DFT-PBEsol run on Cu2InAlO4 (P2/m) (remark: without LO-TO splitting) finished: highest zone-center phonon frequency = 702 cm-1
SevenNet-0 (machine-learned potential) run on In3N2P (P3m1), uniaxial ε_[11-20] = +3%, ε_⊥ = 0 finished: energy relative to the unstrained cell = 6.542 meV/atom, uniaxial stress, positive in tension = 3.618 GPa
PET-OMat-S (machine-learned potential) run on Ge7C3 (Imm2) finished: volume = 16 Å³/atom
r2SCAN+D4 run on lime (CaO), strained +1.8% in shear between [110] and [001] (remark: without LO-TO splitting) finished: highest zone-center phonon frequency = 289 cm-1; vs expt.: unstrained CaO (Fm-3m): highest zone-centre phonon = 311 cm⁻¹